Task: estimate the rev-vdW-DF2 result for NaCs2NF6 [Fm-3m] (at 3 GPa).
Answer: theoretical band-gap energy 2.80 eV

Q: What does r2SCAN give for Pt2Co2Ir [P4/n] (on the lattice of IrCo2Ni2)?
A: The net magnetization is 0.89 Bohr magnetons per atom.

Task: estimate the PBEsol result for VZrNbS6 [P3m1].
Answer: net magnetization 0.12 Bohr magnetons per atom

Task: estimate the PBEsol result for Cu4Ni3 [R3m].
Answer: V/N 10.9 Å^3/atom

Q: What does PBEsol give for Ni4W5 [I4/mmm]?
A: The V/N is 13.3 Å^3/atom.

Q: What does r2SCAN give for Al3Cd4MgBa2 [P-4m2]?
A: The V/N is 26.6 Å^3/atom.

Task: estimate the MACE-MPA-0 (machine-learned potential) result for FeMnGe [Pmmn] (remark: without LO-TO splitting).
Answer: highest Γ-point phonon frequency 272 1/cm

Task: estimate the MACE-MPA-0 (machine-learned potential) result for hexagonal LiO (started as P63/mmc).
Answer: ΔEf -1.52 eV atom⁻¹
When it is measured, the formation enthalpy is -634.3 kJ/mol for Li2O2 (298.15 K).

Task: estimate the MEAM (force field) result for Ni3CoFe [R3m] (at 4 GPa).
Answer: V/N 11.0 Å^3/atom

Task: estimate the MACE-MPA-0 (machine-learned potential) result for CoWGe [Pnma].
Answer: ΔEf -0.05 eV atom⁻¹

Q: What does HSE06 give for chalcopyrite InCuTe2?
A: The lattice parameter along the a axis is 6.245 Å, the lattice parameter c is 12.53 Å, the theoretical density is 5.892 g/cc, the mean nearest-neighbour distance is 2.661 Å, the minimum distance from Cu to its nearest neighbors is 2.610 Å and the longest Cu bond length in the first coordination shell is 2.610 Å.
Measurements on InCuTe2 (I-42d) find a = 6.179, c = 12.36 Å (tetragonal) and a density of 6.1 g/cm³ (chalcopyrite).

Task: estimate the r2SCAN result for NiRu2GeSi2 [P4/mmm].
Answer: ΔEf -0.36 eV atom⁻¹

Q: What does PBEsol give for TiTa5Si8 [Amm2]?
A: The DOS within ~0.4 eV of EF is 0.429 states/eV per atom.

Task: estimate the r2SCAN result for AlCoSrO6 [P-31c].
Answer: theoretical density 3.959 g/cc, mean nearest-neighbour distance 1.904 Å, lattice parameter along the a axis 4.903 Å, lattice parameter c 10.86 Å and average distance from the Al site to its 6 nearest neighbors 1.878 Å

Task: estimate the r2SCAN result for MoWNb2 [Fm-3m].
Answer: V/N 16.8 Å^3/atom

Task: estimate the r2SCAN result for GaCd2CuS4 [I-42m].
Answer: direction-averaged hole mass mh (harmonic mean) 0.675 m_0

Task: estimate the rigid-ion Morse (force field) result for inverse spinel Mg2TiO4 [Imma] (+3% biaxial strain in the (010) plane).
Answer: V/N 11.5 Å^3/atom

Task: estimate the PET-OMAD-S (machine-learned potential) result for Na2ScH5 [P4/mmm] (remark: doubtful: the cell is unstable against strain in DFT).
Answer: elastic stiffness constant C11 34.53 GPa, elastic stiffness constant C12 1.52 GPa, elastic stiffness constant C13 3.83 GPa, elastic stiffness constant C33 83.15 GPa and elastic stiffness constant C44 -13.46 GPa

Q: What does rVV10 give for Mo2VSe6 [P-31m]?
A: The theoretical band-gap energy is 0.00 eV.

Task: estimate the HSE06 result for CuCo3 [Pmmn] (remark: doubtful: it includes the strain energy of another functional's geometry).
Answer: ΔEf 0.05 eV atom⁻¹

Task: estimate the HSE06 result for Rb4O8ICl3 [Imm2] (+2% uniaxial strain along [010]).
Answer: theoretical min. direct gap 3.112 eV

Q: What does SOGGA give for RhCdTe [F-43m]?
A: The elastic stiffness constant C44 is 18.03 GPa, the polycrystalline Poisson's ratio ν (Hill average) is 0.412, the polycrystalline longitudinal elastic wave velocity vl is 3.949 km/s, the transverse elastic wave velocity in the polycrystal is 1.529 km/s and the Debye temperature (elastic) is 188.0 K.

Task: estimate the r2SCAN result for NbZrRuN2 [R3m] (-2% uniaxial strain along [0001]).
Answer: V/N 12.3 Å^3/atom

Q: What does r2SCAN give for simple hexagonal Sn?
A: The V/N is 27.5 Å^3/atom.
Experimentally, Sn (I41/amd) has a volume of 27.06 Å³/atom (298 K, diffraction).

Task: estimate the AM05 result for In2Au4SbBi [Fmmm] (remark: doubtful: it relaxed to a cell whose proportions differ from the given one's by over 8%).
Answer: DOS within ~0.2 eV of EF 0.393 states/eV per atom

Task: estimate the PET-OMat-S (machine-learned potential) result for AlNi5Nb2 [Pmmm] (remark: doubtful: it relaxed to a cell whose proportions differ from the given one's by over 8%).
Answer: bulk elastic modulus 182 GPa

Q: What does TASK give for Pt2Si3 [P6_3/mmc]?
A: The theoretical band-gap energy is 0.00 eV.

Q: What does mTASK give for RhZnF6 [R-3]?
A: The net magnetization is 0.12 Bohr magnetons per atom.

Q: What does SevenNet-l3i5 (machine-learned potential) give for BaZnO2 [P4/nmm]?
A: The ΔEf is -1.99 eV atom⁻¹.

Q: What does HSE06 give for Ca2Mo2NO5 [P4/mmm]?
A: The DOS within ~0.2 eV of EF is 0.182 states/eV per atom.

Task: estimate the PBEsol result for Cd4SSe2Te [P-4m2].
Answer: direction-averaged hole mass mh (harmonic mean) 0.143 m_0

Task: estimate the r2SCAN+rVV10 result for Mo2SnS8 [C2/m].
Answer: DOS within ~0.4 eV of EF 0.396 states/eV per atom